r2SCAN meta-GGA run on GeSi2O6 (C2), hydrogen substitutional on oxygen (site 2 of 3), 16.7% H finished: net spin magnetic moment per cell = 1 μ_B, maximum site-projected spin moment = 0.224 μ_B
DFT (PBEsol) run on ordered Mg0.4Zn0.6Te (Imm2) finished: lattice constant a = 4.377 Å, b lattice parameter = 21.96 Å, unit-cell edge length c = 6.256 Å, density ρ = 4.876 g/cm3, average nearest-neighbor distance ⟨d_NN⟩ = 2.662 Å, smallest interatomic separation = 2.635 Å
MEAM (force field) run on face-centered cubic cobalt, neutral cobalt interstitial, 27-atom cell, from the pure elements finished: formation energy E_f = 4.28 eV
r2SCAN+SOC run on ordered Ga0.5Al0.5N (Cm), silicon substitutional on gallium (site 1 of 3), 1 in 9 (remark: doubtful: it includes the strain energy of another functional's geometry) finished: substitution energy = 1.03 eV
DFT (PBE) run on platinum ditelluride, vanadium substitutional on platinum in a sheet, 1 in 12 finished: substitution energy = 1.01 eV
HSE06 hybrid DFT run on tantalum arsenide (I4_1md) (remark: doubtful: the step to a band edge, which was taken from another method's bands, may not hold here) finished: theoretical bandgap energy = 0.00 eV
SevenNet-0 (machine-learned potential) run on cubic strontium titanate (Pm-3m) finished: compression modulus = 167 GPa [experiment: bulk modulus 174 GPa (perovskite, isotropic aggregate)]
DFT (PBEsol) run on Sc6InN7 (R-3m), neutral scandium vacancy (site 1 of 3), 42-atom cell finished: mean radial displacement of the defect's first coordination shell (positive outward) = 0.155 Å, maximum host-atom displacement = 0.159 Å
DFT (PBEsol) run on lead fluoride (Immm), gallium substitutional on lead, under +1.6% of biaxial strain in the (110) plane, 1 in 8 (remark: doubtful) finished: net spin magnetic moment per cell = 1 μ_B
DFT (PBEsol) run on Ga4C3 (R-3m), neutral carbon vacancy (4-fold site), 28-atom cell, C-rich (remark: doubtful) finished: formation energy E_f = 0.49 eV
DFT (PBEsol) run on (100)-oriented ordered Sc0.6Ga0.4N surface (C2/m), 13.5 Å film finished: ionization potential = 4.35 eV
DFT-LDA run on pyrite-type CdS2, bromine substitutional on sulfur, 1 in 16 finished: theoretical widest gap in the density of states around E_F = 0.608 eV, theoretical energy gap between occupied and unoccupied states = 0.029 eV
SCAN run on Th2FeReB8 (Amm2) finished: magnetic moment per atom = 0.21 μ_B/atom
DFT (PBE) run on HfSnSi2O8 (Cmm2) finished: volume = 10.2 Å³ per atom
optB86b-vdW run on YCI, 2D sheet finished: work function Φ = 4.58 eV
DFT (PBEsol) run on PtPdSe2S2 (P2_1/c), neutral selenium-on-palladium antisite defect, 24-atom cell, from the pure elements (remark: doubtful: it includes the strain energy of another functional's geometry) finished: formation energy E_f = 1.55 eV
MACE-MPA-0 (machine-learned potential) run on yttrium dialuminide (Fd-3m), lanthanum substitutional on yttrium, 1 in 8 finished: substitution energy = 0.23 eV
SevenNet-0+D3(BJ) (machine-learned potential) run on (100)-oriented tetragonal zirconium oxysulfide surface, 3.6 Å film finished: surface energy per unit area = 0.72 J/m²
r2SCAN meta-GGA run on ZnInAlO4 (R3m), neutral In-on-Al antisite, 49-atom cell, from the pure elements finished: formation energy E_f = 3.92 eV
DFT (PBE) run on CoNiGeSi (P21/m), (001) surface, 11.7 Å film finished: work function Φ = 4.46 eV
r2SCAN meta-GGA run on L12 PtAu3, neutral gold-on-platinum antisite defect, 32-atom cell, Pt-rich (remark: doubtful) finished: formation energy E_f = -0.38 eV
r2SCAN+rVV10 run on carbon (Fmmm) finished: lattice constant a = 2.456 Å, b lattice parameter = 4.252 Å, unit-cell edge length c = 6.712 Å [experiment: a = 2.456, b = 4.254, c = 6.696 Å (diffraction, on the paper's own axes)]
DFT (PBE) run on Co3NiO6 (R3) finished: magnetic moment per atom = 0.10 μ_B/atom
r2SCAN0 run on (010)-oriented Sc4AlGaN6 surface (C2/m), 9.2 Å film finished: ionization potential = 4.36 eV
DFT (PBEsol) run on alpha-cristobalite SiO2 (P41212), (001) surface, 5.3 Å film finished: average nearest-neighbor distance ⟨d_NN⟩ = 1.573 Å, film thickness (nucleus to nucleus) = 3.873 Å, smallest interatomic separation = 1.527 Å
RPBE run on (100)-oriented tin dioxide surface (P4_2/nmc), 7.2 Å film (remark: doubtful: it includes the strain energy of another functional's geometry) finished: surface energy per unit area = 0.61 J/m²
DFT (PBE) run on gold finished: mean density of states in a window of roughly ±0.4 eV centred on E_F = 0.312 states/eV per atom, Hill-averaged shear modulus G_H = 18.61 GPa, Young's modulus (Voigt–Reuss–Hill average) = 53.47 GPa, elastic stiffness constant C11 = 155.1 GPa, elastic stiffness constant C12 = 133.1 GPa, elastic stiffness constant C44 = 26.45 GPa [experiment: shear modulus 27 GPa (polycrystal, pure, annealed), Young's modulus 79 GPa (fcc), C11 201.6 GPa (single crystal, 0 K), C12 163 GPa (single crystal, 300 K), C44 42 GPa (fcc)]
PET-MAD-S 1.6+D3(BJ) (machine-learned potential) run on BiSbTe3 (R3m), sheet, 1 layer finished: formation enthalpy = -0.15 eV/atom
DFT (PBE) run on InGaAl2O6 (R3), neutral gallium vacancy, 40-atom cell, from the pure elements finished: formation energy E_f = 7.93 eV
r2SCAN+rVV10 run on K3NbO8 (I-42m), neutral K vacancy (8-fold site), 24-atom cell finished: net spin magnetic moment per cell = 1 μ_B, maximum site-projected spin moment = 0.109 μ_B
DFT (PBE) run on AlInGa2Zn2O8 (Pm) (remark: doubtful) finished: harmonic mean of the directional hole effective masses = 1.188 m_0
DFT (PBE) run on wurtzite CdTe (P63mc), (10-10) surface, 12.1 Å film finished: average nearest-neighbor distance ⟨d_NN⟩ = 2.813 Å, film thickness (nucleus to nucleus) = 9.969 Å, smallest interatomic separation = 2.741 Å